First-principles data

* HfTi$_2$S$_4$Se$_2$ (space group P$\bar{3}$m1, trigonal): HSE06+D3(BJ) formation energy -1.6 eV/atom
* MgCd$_2$Se$_3$ (space group Cmc2$_1$, orthorhombic): SCAN+rVV10 (remark: doubtful: it includes the strain energy of another functional's geometry) energy of mixing from CdSe and MgSe in the P63mc structure 0.858 meV/atom
* Rb$_2$ZnCdOSe$_2$ (space group Cm, monoclinic): mBEEF formation energy -1.2 eV/atom
* CuPd$_2$In (space group Fm$\bar{3}$m, cubic), at the lattice parameters of HfPd$_2$In: HISS (remark: without LO-TO splitting) highest zone-center phonon frequency 132 cm-1
* MgZn$_5$ (space group P$\bar{6}$2m, hexagonal): AM05 calculated band gap 0.0 eV; vs measured: MgZn5 (phase not stated): band gap 0 eV (metallic, no gap)
* WRuIrCo (space group Pmmm): RPA@r²SCAN formation energy -0.1 eV/atom
* SrSn (space group Cmcm, orthorhombic): DFT (PBEsol) volume 34 Å³/atom; vs measured: volume 33.92 Å³/atom (diffraction)
* TiZr$_2$Pt (space group Ama2, orthorhombic): DFT (PBEsol) lowest optical phonon at the zone centre (negative if imaginary) 97.21 cm⁻¹, electron-phonon coupling constant λ 0.809, electrons' mean free path at 300 K 1.883 nm
* MgAu$_3$B (space group Pm$\bar{3}$m, cubic): r2SCAN meta-GGA volume 17 Å³/atom
* luzonite Ga$_{0.75}$Al$_{0.25}$As (space group P$\bar{4}$3m, cubic): DFT (PBEsol) volume 23 Å³/atom
* Li3Cl2At (space group Imm2), -2.4% biaxial strain in the (001) plane: DFT (PBEsol) energy relative to the unstrained cell 1.299 meV/atom, mean in-plane stress, positive in tension -0.375 GPa
* InGa$_2$Te$_2$Se (space group Cm, monoclinic), biaxially strained by -3% in the (001) plane: rVV10 volume 31 Å³/atom
* Sc$_4$Au$_3$In (space group R$\bar{3}$m, rhombohedral): LDA+SOC density of states within about 0.2 eV of the Fermi level 0.847 states/eV per atom
* HfTiSn$_2$C$_4$ (space group P3m1, trigonal), biaxially strained by -1% in the (11$\bar{2}$0) plane: WC calculated smallest direct gap 1.129 eV
* ordered Ta$_2$Si$_{0.75}$Ge$_{0.25}$ (space group P422, tetragonal): r2SCAN meta-GGA density of states within about 0.4 eV of the Fermi level 0.547 states/eV per atom
* TiRu$_2$RhAl$_2$ (space group Cmmm, orthorhombic), -1.2% uniaxial deformation along [010]: MACE-MPA-0 (machine-learned potential) lowest optical phonon at the zone centre (negative if imaginary) 140.8 cm⁻¹
* CaPbSe$_2$ (space group R$\bar{3}$m, rhombohedral): DFT-LDA calculated smallest direct gap 1.238 eV
* GeBi2Se4 (space group R-3m), at 1.5 GPa: rVV10 lowest optical phonon at the zone centre (negative if imaginary) 34.07 cm⁻¹
* In$_6$SbAs$_5$ (space group Cm, monoclinic): DFT (PBEsol) volume 30 Å³/atom
* Sr6Te3S2Se (space group C2): r²SCAN+D3(BJ)-ATM hole mass (harmonic mean over directions) 0.470 m_e, energy of mixing from Sr6S5Se and Sr6Te5Se in the C2/m structure 38.47 meV/atom
* MoIr$_5$ (space group Cmmm, orthorhombic), at 16 gigapascals: DFT (PBEsol) (remark: without LO-TO splitting) highest zone-center phonon frequency 251 cm-1
* ScInN2 (space group Pmmn), -2% uniaxial strain along [001]: DFT (PBEsol) volume 12 Å³/atom
* Ru$_5$Al$_2$ (space group R$\bar{3}$m, rhombohedral): SevenNet-0 (machine-learned potential) lowest optical phonon at the zone centre (negative if imaginary) 51.31 cm⁻¹
* ZnBiAsSe (space group R3m, rhombohedral): DFT (PBEsol) formation energy -0.2 eV/atom